Calculated properties

| crystal | symmetry | theory | remark | formation energy [eV/atom] | observed |
|---|---|---|---|---|---|
| RbY(TeO3)2 | Pnma | r2SCAN meta-GGA | - | -2.04 | - |
| calcite-type nickel carbonate | - | optB88-vdW | - | -1.27 | formation enthalpy = -694.5 kJ/mol (298.15 K) |
| Nb2CAs MAX phase | P63/mmc | r²SCAN+D3 | - | -0.78 | - |
| CeTe3 | Cmcm | MS2 | - | -1.10 | - |
| akimotoite (MgSiO3) | R-3 | MS2 | - | -2.80 | formation enthalpy = -1486.6 kJ/mol (ilmenite, 298 K) |
| sodium bromate (NaBrO3) | P213 | MS2 | - | -0.59 | formation enthalpy = -334.1 kJ/mol (298.15 K, National Bureau of Standards evaluation of thermochemical measurements) |
| BaGa4Se7 | Pc | r2SCAN meta-GGA | - | -1.04 | - |
| cubic Laves phase GdFe2 | - | r²SCANh | - | 0.06 | formation enthalpy = -35 kJ/mol, or -0.12 eV per atom (at 298 K, by solution calorimetry) |
| sigma-phase Ta2Al | - | BLYP | - | -0.23 | formation enthalpy = -34.2 kJ/mol (298 K, Knudsen effusion mass spectrometry) |
| LaCoGe3 | I4mm | revPBE+D3 | - | -0.71 | - |
| KAg11V4O16 | Pbca | GGA-PBEsol | - | -1.20 | - |
| rocksalt ytterbium monoselenide | - | OFR2 | - | -2.11 | formation enthalpy = -443.9 kJ/mol (298 K, mean of second and third law, EuSe thermal functions used, Knudsen weight loss) |
| CeIn3 | Pm-3m | HSE06 hybrid DFT | - | -0.60 | formation enthalpy = -47.88 kcal/mol (AuCu3 type, 298 K, DTA) |
| TlInP2Se6 | P-1 | optB86b-vdW | - | -0.26 | - |
| dreyerite (bismuth vanadate) | - | BEEF-vdW | - | -2.00 | - |
| argyrodite-type Ag8SiS6 | Pna21 | rVV10 | it relaxed far from the starting structure | -0.21 | - |